Calculated properties

Task: estimate the HSE06 result for SiSn [F-43m] (+0.75% biaxial strain in the (111) plane).
Answer: calculated VBM–CBM gap 0.96 eV

Task: estimate the PBEsol result for rhombohedral LaCuO₃ [R3̄c, no. 167] (-3% uniaxial strain along [0001]).
Answer: volume per atom 11.2 A^3/atom
Experiment gives unstrained LaCuO3 (R-3c) a volume of 11.54 Å³/atom (diffraction).

Task: estimate the HSE06 result for orthorhombic BaSr₃O₈ [Fmmm, no. 69].
Answer: calculated minimum direct energy gap 4.186 eV

Task: estimate the r²SCAN result for rhombohedral Al₄Zr₂C₅ [R3̄m, no. 166] (+1.5% uniaxial strain along [1-100], other dimensions held).
Answer: ⟨d_NN⟩ 2.096 Å, shortest Al–neighbor distance in the first coordination shell 1.939 Å and longest Al bond length in the first coordination shell 2.158 Å

Task: estimate the TM result for cubic Sr₆Ga₂O [Fm3̄m, no. 225].
Answer: volume per atom 31.6 A^3/atom

Q: What does r2SCAN+D4 give for orthorhombic C₄H₉NS₃ [P2₁2₁2₁, no. 19]?
A: The volume per atom is 12.1 A^3/atom.

Q: What does r²SCAN give for orthorhombic FeCo₄Cu₃ [Pmmm, no. 47] (+3% biaxial strain in the (100) plane)?
A: The net magnetization is 1.32 μ_B/atom.

Q: What does r2SCAN+rVV10 give for Co3CuSn4 [P3m1]?
A: The largest on-site spin moment is 2.057 Bohr magnetons.

Task: estimate the PBEsol result for orthorhombic CuBiO₂ [Immm, no. 71].
Answer: volume per atom 16.3 A^3/atom

Q: What does r²SCAN give for Pt3Ni5 [I-4m2]?
A: The density of electronic states g(E) within roughly 0.2 eV on either side of the Fermi level is 1.136 states/eV per atom, the electron spin polarization in an energy window around E_F is -81.31 % and the largest on-site spin moment is 0.882 Bohr magnetons.

Task: estimate the PBEsol result for tetragonal CoPt₂Ni₉ [P4/mmm, no. 123] (+0.8% uniaxial strain along [100]).
Answer: volume per atom 11.3 A^3/atom

Task: estimate the HSE06 result for hexagonal Zr₃PdNiCuAl₃ [P6̄, no. 174] (+1.5% biaxial strain in the (11-20) plane, other dimensions held).
Answer: density of electronic states g(E) within roughly 0.2 eV on either side of the Fermi level 0.438 states/eV per atom, E_strain 7.085 meV atom⁻¹ and half-trace of the in-plane stress tensor (compression negative) 4.308 GPa

Task: estimate the PET-OMat-S (machine-learned potential) result for tetragonal TiFe₂Al [P4/mmm, no. 123].
Answer: heat of formation -0.40 eV atom⁻¹

Q: What does LDA give for orthorhombic Ir₂Rh₄Al₃Sn₃ [Pmmm, no. 47]?
A: The density of electronic states g(E) within roughly 0.4 eV on either side of the Fermi level is 0.416 states/eV per atom.

Q: What does PBEsol give for hexagonal Ba₃SrTa₂O₉ [P6₃/m, no. 176] (+2.4% biaxial strain in the (0001) plane)?
A: The electron band mass is 1.05 m₀.

Task: estimate the HSE06 result for orthorhombic Sc₂S₃ [Fddd, no. 70] (+1.6% uniaxial strain along [001], other dimensions held).
Answer: calculated minimum direct energy gap 2.053 eV, harmonic mean of the directional hole effective masses 0.529 m₀, E_strain 2.111 meV atom⁻¹ and uniaxial stress (tension positive) 1.951 GPa
Measurements on unstrained Sc2S3 (Fddd) find a band gap of 2.8 eV.